## Hf2TiC3 in Immm, (001) surface, 14.3 Å film
PET-OMat-S (machine-learned potential) results
surface energy γ: 3.1 J/m^2

## B2 HfRu in Pm-3m, (110) surface, 11.3 Å film
DFT-PBE results
remark: doubtful: it includes the strain energy of another functional's geometry
surface energy γ: 2.3 J/m^2

## TiMo3CN in #44, (1 0 0) surface plane, slab thickness = 4.3 Å
DFT-PBE results
computed electronic band gap: 0.0 eV

## silica in #140, Sb_Si, 1 out of 8
mBJ results
net spin magnetic moment per cell: 1 Bohr magnetons
largest single-site spin moment (m_max): 0.311 Bohr magnetons

## β-gallium(III) selenide, V_Se^× (site 1 of 3), 30-atom host supercell, Se-rich regime
PET-OMat-S (machine-learned potential) results
formation enthalpy: 2.3 eV

## Bi2Sb2Se3Te3 in #6
PBE+D3(BJ) results
mean layer spacing: 9.784 Å

## InGaSe2 (indium gallium selenide) in #164, two-dimensional structure, number of layers: 1
DFT (LDA) results
computed electronic band gap: 1.4 eV

## BaCaZr2O6 in P4/mmm
SevenNet-l3i5 (machine-learned potential) results
V/N: 15 A^3/atom

## 21R-silicon carbide, Ga_Si (site 1 of 7), doped with 14.3% gallium
SCAN results
remark: doubtful
net spin magnetic moment per cell: 0.152 Bohr magnetons
largest single-site spin moment (m_max): 0.076 Bohr magnetons

## PtNi2 intermetallic in #71
DFT-PBEsol results
density of states N(E) averaged over approximately EF ± 0.2 eV: 1.542 states/eV per atom
average Fermi velocity: 2.626 10⁵ m/s
spin polarisation near the Fermi level: -71.69 %
largest single-site spin moment (m_max): 0.740 Bohr magnetons

## VSnSe4 in P2/m, sheet, 2 layers
PBE+D3(BJ) results
density of states N(E) averaged over approximately EF ± 0.2 eV: 0.485 states/eV per atom
spin polarisation near the Fermi level: 56.49 %
largest single-site spin moment (m_max): 0.959 Bohr magnetons

## Mn3Ti2NbP6 in P-31m
SevenNet-0 (machine-learned potential) results
V/N: 15 A^3/atom

## CoNiSi2 (cobalt nickel silicide) in #4, (0 0 1) surface plane, slab thickness = 13.3 Å
vdW-DF2 results
work function: 4.8 eV

## InCu3O2 (indium copper oxide) in #166, (0001) surface plane, slab thickness = 6.5 Å
DFT-PBEsol results
VBM depth below vacuum: 4.8 eV

## BaSnHf2O6 (barium tin hafnium oxide) in #123
PW91 results
computed electronic band gap: 3.1 eV

## CaNi2Si (calcium nickel silicide) in #194, (10-10) surface plane, slab thickness = 6.8 Å
DFT-PBEsol results
mean distance to the closest neighbouring atom: 2.411 Å
slab thickness between the outermost nuclei: 5.492 Å
shortest interatomic distance d_min: 2.255 Å

## chromium sulfide bromide in #59
r2SCAN+rVV10 results
net spin moment: 1.0 Bohr magnetons per atom
lab value: saturation moment per atom = 0.9167 μB (orthorhombic layered van der Waals, single crystal, in a saturating field, magnetization)

## kesterite-type CZTS
DFT-PBEsol results
computed largest energy gap near the Fermi level: 0.210 eV
computed energy of the lowest unoccupied state relative to the highest occupied state: 0.142 eV

## Ba3C (barium carbide) in #162, V_Ba^×, 24-atom simulation cell
DFT-PBE results
density of states N(E) averaged over approximately EF ± 0.4 eV: 0.895 states/eV per atom

## AuInSn2 intermetallic in #123, (1 1 0) surface plane, slab thickness = 9.7 Å
DFT-PBEsol results
surface energy γ: 0.5 J/m^2

## GaIn2P2As in Cm
MACE-MPA-0 (machine-learned potential) results
V/N: 26 A^3/atom

## Mo2S3Se in #11, two-dimensional structure, 2L
DFT-r2SCAN results
electron affinity: 4.0 eV

## CoWP in Pnma
r2SCAN+rVV10 results
density of states N(E) averaged over approximately EF ± 0.4 eV: 0.553 states/eV per atom

## Zn6P3Br2Cl in #157
PET-OMat-S+D3(BJ) (machine-learned potential) results
G_Hill: 13.98 GPa
Hill-averaged Young's modulus: 37.04 GPa
highest Gamma-point phonon wavenumber of the calculated cell: 402.4 cm⁻¹
ΔH_mix relative to Zn2PBr (P3m1) and Zn2PCl (P3m1): -0.596 meV atom⁻¹
VRH Poisson's ratio: 0.325